First-principles data

Within r2SCAN, Th$_2$Pd$_6$Be (Fm-3m) is found to have a formation enthalpy of -0.78 eV per atom. Within r2SCAN, Ca2ErTaO6 (P21/c) is found to have a high-frequency dielectric constant ε$_∞$ of 4.07, a lowest optical phonon frequency at Γ of 79 1/cm and a maximum zone-center phonon frequency with LO-TO splitting of 796 1/cm. perovskite LaZrO$_2$N was studied in r2SCAN, where its B$_0$ equals 182 GPa. As$_4$TeSe$_5$ (Cm) was studied in r²SCAN+rVV10, where its V/N equals 25.2 Å3/atom. GaAl$_3$SbAs$_3$ (Pmm2) was studied in HSE06, where its theoretical direct gap E$_g$^dir equals 1.41 eV, its theoretical SOC-corrected band gap equals 1.33 eV, its mass per unit volume equals 4.24 g/cm^3 and its energy relative to competing phases equals 39 meV per atom. Within r2SCAN, MgCdZn2Te2Se2 (P21212) is found to have a formation enthalpy of -0.80 eV per atom. Within r2SCAN, La$_2$Th$_3$Ge$_5$ (R-3m) is found to have a rigidity modulus of 33 GPa and a modulus of elasticity in tension of 86 GPa. Zr$_5$B$_8$Sb$_2$ (P-6m2) was studied in r2SCAN, where its net spin moment equals 0.00 μB per atom. GdBiO$_3$ (P4$_2$/m) was studied in r2SCAN, where its mass per unit volume equals 7.63 g/cm^3, its energy relative to competing phases equals 44 meV per atom and its cohesive energy (E$_{coh}$) equals 5.46 eV per atom. Within r²SCAN+rVV10, ZnInAlSnN4 (Pc) is found to have a B$_0$ of 166 GPa. NaBa$_3$TaO$_6$ (R-3c) was studied in a learned potential, on slabs that it relaxed and DFT didn't, where its Wulff-averaged surface energy from slabs optimized by a machine learning interatomic potential without DFT relaxation equals 1.01 J/m2, its percentage area of the dominant form in the equilibrium habit, from slabs optimised with a machine-learned interatomic potential and not DFT equals 44 %, its equilibrium morphology flatness from MLFF-optimised slabs without DFT re-optimisation equals 1, its Wulff shape elongation (MLIP-relaxed slabs, no DFT relaxation) equals 1.11 and its sphericity Ψ of the Wulff construction from slabs optimized with a machine-learned interatomic potential and not with DFT equals 0.94. Mo$_3$S$_3$Br (R-3) was studied in r2SCAN, where its V/N equals 19.9 Å3/atom. In the lab, it shows a volume of 19.46 Å³/atom (diffraction). MoTe$_{15}$O$_{48}$ (R-3) was studied in r²SCANh, where its theoretical band gap equals 3.01 eV. Ni$_{15}$VSi$_8$O$_{32}$ (Cm) was studied in r²SCAN+U, where its mass per unit volume equals 4.85 g/cm^3 and its energy relative to competing phases equals 12 meV per atom. Within HSE06, CsAlGeO$_4$ (Pna2$_1$) is found to have a theoretical direct gap E$_g$^dir of 5.72 eV. RbLiMg$_2$Al$_2$V$_4$Si$_{16}$O$_{48}$ (P-1) was studied in r2SCAN, where its V/N equals 13.0 Å3/atom.